Simulation summary

We ran GGA-PBEsol on Sc4Co2PdZn in R-3m (spins alternating (0001) planes) and found that its lattice constant a is 4.493 Å, its lattice constant c is 22.10 Å, its density is 6.053 g/cm³ and its mean distance to the nearest neighbour is 2.750 Å. We ran PBE+U on Cs2Co2Si2O7 in Pnn2 and found that its formation energy is -2.37 eV per atom. When C₃H₉ClSi in P2₁/m, no. 11 (+3% biaxial strain in (100), no Poisson relaxation) is calculated with rVV10, the mean electron effective mass is 0.54 electron masses. We ran HSE on In3GaAl3P7 in R3m (-2% biaxial strain in the (0001) plane) and found that its lattice constant a is 3.914 Å, its lattice constant c is 69.41 Å, its density is 3.851 g/cm³, its mean distance to the nearest neighbour is 2.396 Å, its shortest distance from P to its first shell of neighbours is 2.351 Å and its longest distance from P to its first shell of neighbours is 2.547 Å. When C₆Br₆ in P2₁/c, no. 14 (-0.75% equibiaxial strain in (100)) is calculated with DFT-LDA, the calculated band gap is 2.39 eV. We ran r2SCAN+D3(BJ) on Hf3PtSe8 in P1 (-3% biaxial strain in the (001) plane) and found that its calculated band gap is 0.32 eV. We ran GGA-PBEsol on Cd3S2Te in Cm (+4.5% biaxial strain in the (001) plane) and found that its volume is 29.1 Å³ per atom. We ran EAM (force field) on bcc tungsten (under uniaxial strain of -1% in the [110] direction) and found that its volume is 15.4 Å³ per atom. As measured, unstrained W (Im-3m) has a volume of 15.85 Å³/atom (298 K, diffraction).